Lattice constant a, by material and method

### ScPd (Pm-3m)
| source | value | notes |
|---|---|---|
| r2SCAN0 | 3.289 Å | calculated |
| DFT (PBE) | 3.314 Å | calculated |
| DFT (LDA) | 3.229 Å | calculated |
| PBE0 | 3.3 Å | calculated |
| vdW-DF-cx | 3.27 Å | calculated |
| AM05 | 3.267 Å | calculated |
| DFT (r2SCAN) | 3.294 Å | calculated |
| hybrid DFT (HSE06) | 3.296 Å | calculated |
| lab | 3.282 Å | CsCl type |

### sulvanite Cu3NbS4 (P-43m)
| source | value | notes |
|---|---|---|
| B3LYP | 5.683 Å | calculated |
| DFT (PBEsol) | 5.424 Å | calculated |
| BLYP | 5.693 Å | calculated |
| revTPSS | 5.456 Å | calculated |
| PBE0 | 5.561 Å | calculated |
| DFT (LDA) | 5.349 Å | calculated |
| DFT (PBE) | 5.541 Å | calculated |
| vdW-DF2 | 5.696 Å | calculated |
| lab | 5.501 Å | powder XRD |
| lab | 5.5 Å | 294 K, diffraction |

### Ruddlesden-Popper SrSm2Al2O7
| source | value | notes |
|---|---|---|
| DFT (PBEsol) | 3.707 Å | calculated |
| lab | 3.716 Å | Ruddlesden-Popper n=2 |

### LiCoO2 (Fd-3m)
| source | value | notes |
|---|---|---|
| PBE+U | 8.043 Å | calculated |
| lab | 8.002 Å | LT, cubic spinel-type |